Simulation summary

Formula & Symmetry & System & Theory & Remark & Result & observed \\
\hline
YHfIr2Al & I-4m2 & - & MACE-MPA-0 (machine-learned potential) & without LO-TO splitting & maximum zone-center phonon frequency (no LO-TO splitting) 312 cm-1 & - \\
ScHfPtZn & P4mm & - & optB88-vdW & - & ΔH$_f$ -0.76 eV per atom & - \\
AgCuIn$_2$ & Amm2 & - & hybrid DFT (HSE06) & - & calculated E$_g$ 0.00 eV & - \\
Cd7HgTe8 & P3m1 & - & DFT (r2SCAN) & - & ΔH$_f$ -0.52 eV per atom & - \\
CrAu$_4$ & I4/m & - & DFT (r2SCAN) & not the ground state & density of states N(E) averaged over approximately E$_F$ ± 0.2 eV 0.391 states/eV per atom; spin polarization ratio near the Fermi energy 20.12 %; max. atomic spin moment m$_s$ 3.922 μB & ordered moment 3.2 μB (Au4X structure, for Cr, literature magnetic measurement) \\
WSi3C4 & Amm2 & - & hybrid DFT (HSE06) & - & density of states N(E) averaged over approximately E$_F$ ± 0.2 eV 0.132 states/eV per atom & - \\
Ba2SrSnSe3S & Pm & - & DFT-PBEsol & - & ΔH$_f$ -1.66 eV per atom & - \\
Sr$_3$STe$_2$ & P$\bar{3}$m1 & - & GLLB-SC & - & effective mass of electrons 0.40 m_0 & - \\
K$_2$AlO$_2$F & P$\bar{3}$m1 & - & hybrid DFT (HSE06) & - & elastic modulus C$_{33}$ 233.5 GPa; elastic modulus C$_{44}$ 51.99 GPa; polycrystalline Poisson's ratio ν (Hill average) 0.278; isotropic aggregate V$_P$ 6.998 km s⁻¹; transverse wave speed c$_T$ in a polycrystalline solid 3.880 km s⁻¹; elastic Debye temperature θ$_D$ 550.9 K & - \\
Mg$_6$CdZnS$_8$ & P4/mmm & - & DFT-PBEsol & doubtful: the gap is so narrow that the bands may be crossed or inverted & calculated E$_g$ 0.14 eV & - \\
Ga$_4$NAs$_2$Sb & I$\bar{4}$ & - & SevenNet-l3i5+D3(BJ) (machine-learned potential) & - & ΔH$_f$ -0.11 eV per atom & - \\
V$_3$O$_4$ & I4/mmm & - & DFT (r2SCAN) & doubtful & density of states N(E) averaged over approximately E$_F$ ± 0.2 eV 0.573 states/eV per atom; spin polarization ratio near the Fermi energy 63.59 %; max. atomic spin moment m$_s$ 1.703 μB & - \\
ZnSe & - & - & DFT (r2SCAN) & - & average volume per atom 22.7 Å3/atom & volume 22.76 Å³/atom (diffraction) \\
CaZnGe$_2$ & R$\bar{3}$m & - & DFT (r2SCAN) & doubtful & average Fermi velocity 5.699 10⁵ m/s & - \\
Ge$_2$Sn$_4$SiC & Amm2 & -1.6% uniaxial strain along [100] & DFT-PBEsol & without LO-TO splitting & maximum zone-center phonon frequency (no LO-TO splitting) 492 cm-1 & - \\
Ta10MoW & C2/m & +0.75% biaxial strain in the (001) plane & hybrid DFT (HSE06) & - & calculated E$_g$ 0.00 eV & - \\
Mg$_4$GeS$_5$ & I4 & - & DFT (r2SCAN) & - & static dielectric constant κ 32.9 & - \\
MgPb$_5$SSe$_5$ & P2/m & +4.5% biaxial strain in the (001) plane & DFT-PBEsol & - & minimum optical phonon frequency ω$_{min}$ at the Γ point (imaginary modes negative) 13.34 cm-1 & - \\
La$_5$YAu$_4$Cd$_2$ & I4mm & - & DFT-PBEsol & - & ΔH$_f$ -0.61 eV per atom & - \\
D022 VAl3 & I4/mmm & +0.5% biaxial strain in the (110) plane & hybrid DFT (HSE06) & - & average volume per atom 14.5 Å3/atom & - \\
PdAg & Pmmn & - & r2SCAN+SOC & - & average volume per atom 16.0 Å3/atom & - \\
HfRhPtZn & I$\bar{4}$m2 & - & MACE-MPA-0 (machine-learned potential) & - & elastic modulus C$_{44}$ 92.52 GPa; polycrystalline Poisson's ratio ν (Hill average) 0.337; isotropic aggregate V$_P$ 4.527 km s⁻¹; transverse wave speed c$_T$ in a polycrystalline solid 2.244 km s⁻¹; elastic Debye temperature θ$_D$ 299.0 K & - \\
Ga$_3$AlP$_3$Sb & R3m & - & hybrid DFT (HSE06) & - & calculated E$_g$ 0.67 eV & - \\
Mg$_2$ZnS$_3$ & P$\bar{3}$m1 & - & TM & - & average volume per atom 16.8 Å3/atom & - \\
Pd2Pt3Ag4 & Fmm2 & - & MACE-MPA-0 (machine-learned potential) & - & average volume per atom 16.4 Å3/atom & - \\
SrAgO$_2$ & C2/m & +2.4% uniaxial strain along [001] & DFT (LDA) & - & average volume per atom 14.8 Å3/atom & - \\
CuAg$_2$C$_3$N$_3$S$_3$ & Cm & - & DFT-PBEsol & - & ε$_∞$ (isotropic average) 4.171; long-wavelength index of refraction (isotropic average) 2.042 & - \\
Rb$_2$CdF$_2$I$_2$ & I4/mmm & - & WC & - & minimum optical phonon frequency ω$_{min}$ at the Γ point (imaginary modes negative) 37.25 cm-1 & - \\
Zn$_4$SeS$_2$Te & I$\bar{4}$ & -2% biaxial strain in the (100) plane & PET-MAD-S 1.6 (machine-learned potential) & - & average volume per atom 22.0 Å3/atom & - \\
InAlN$_2$ & R3m & +3% biaxial strain in the (10-10) plane & GW (G₀W₀@PBE) & - & calculated E$_g$ 1.25 eV & Al0.5In0.5N (alloy, wurtzite, P63mc): optical gap 2.56 eV (film, sputtered on sapphire, degenerate n-type 10^20-10^21 cm-3, Burstein-Moss shifted) \\
ScAl$_4$Sb$_5$ & I$\bar{4}$ & - & SevenNet-l3i5 (machine-learned potential) & - & minimum optical phonon frequency ω$_{min}$ at the Γ point (imaginary modes negative) 42.55 cm-1 & - \\
Mg3Ir2RhIn3 & P-62m & - & r2SCAN+SOC & - & average volume per atom 17.5 Å3/atom & - \\